Calculated properties

FePt4Ni2Pd [Pm, monoclinic], fixed FeCo4Ni2Pd cell / AM05 / density of states within about 0.2 eV of the Fermi energy 1.147 states/eV per atom / DOS spin polarization near E_F -18.53 % / maximum spin magnetic moment on a single atom 2.447 Bohr magnetons
ordered Ga0.2In0.8As0.2Sb0.8 [Cm, monoclinic] / r²SCAN / ⟨d_NN⟩ (In site, 4-fold coordination) 2.788 Å
Sc2Ag2Cu2MgIn [P-4m2, tetragonal], fixed Sc2Ag2Cu2InGa cell / HSE / calculated band gap 0.00 eV
VTaCSe2 [P3m1, trigonal] / mBEEF / calculated band gap 0.00 eV
Lu2ZnPtO6 [C2/m] / r²SCAN (remark: doubtful: two programs disagree under PBEsol) / m_e* 1.71 m_e
UPd2Si2 [I4/mmm, tetragonal], +1.2% biaxial strain parallel to (001) / GGA-PBEsol / volume per atom 16.6 Å³/atom; vs expt.: unstrained UPd2Si2 (I4/mmm): volume 17.67 Å³/atom (diffraction)
Co3Si [Pm-3m], no spin / HSE / calculated band gap 0.00 eV; vs expt.: Co3Si (phase not stated): band gap 0 eV (metallic, no gap)
Mg2Sn5S5Se2 [R3m, rhombohedral], fixed Mg2Pb5S5Se2 cell / r²SCAN / ⟨d_NN⟩ 2.887 Å / ⟨d_NN⟩ (Sn site, 6-fold coordination) 2.966 Å